DFT results

Task: estimate the MACE-MPA-0 (machine-learned potential) result for Hf$_{4}$WN$_{4}$ (I4/m).
Answer: average volume per atom 12.4 A^3/atom

Q: What does HSE06 hybrid DFT give for VTaSe$_{4}$ (P2/c) (remark: doubtful)?
A: The average volume per atom is 22.0 A^3/atom.

Task: estimate the r2SCAN+rVV10 result for Mo2Te8TiW (Imm2) (+2.4% strain applied along the [010] axis).
Answer: average volume per atom 26.7 A^3/atom

Task: estimate the DFT-LDA result for Hf$_{4}$S$_{4}$Se$_{3}$Te (P3m1).
Answer: average volume per atom 22.5 A^3/atom

Q: What does DFT-LDA give for MoF$_{3}$ (Pm-3m) (remark: doubtful)?
A: The average volume per atom is 15.4 A^3/atom.
As measured, it has a volume of 14.81 Å³/atom (diffraction).

Q: What does MS-B86bl give for URuB$_{4}$ (Cmmm) (+2% uniaxial deformation along [001])?
A: The average volume per atom is 10.0 A^3/atom.

Q: What does r2SCAN+D3(BJ) give for AgNCO (Cmcm)?
A: The average volume per atom is 14.5 A^3/atom.

Q: What does r2SCAN meta-GGA give for CaNiO$_{2}$ (P4/mmm) (pressure: 4 GPa)?
A: The average volume per atom is 11.0 A^3/atom.

Task: estimate the DFT (PBEsol) result for PbB2ZrO6 (R-3) (at 4 GPa).
Answer: average volume per atom 11.8 A^3/atom

Task: estimate the HSE06 hybrid DFT result for CuNi$_{5}$Al$_{2}$ (I4/mmm).
Answer: average volume per atom 11.1 A^3/atom

Q: What does DFT (PBEsol) give for Hf$_{4}$N$_{5}$ (C2/m)?
A: The average volume per atom is 12.6 A^3/atom.

Q: What does r2SCAN+SOC give for Zr4BN3 (Pm-3m) (at 8 GPa)?
A: The average volume per atom is 12.2 A^3/atom.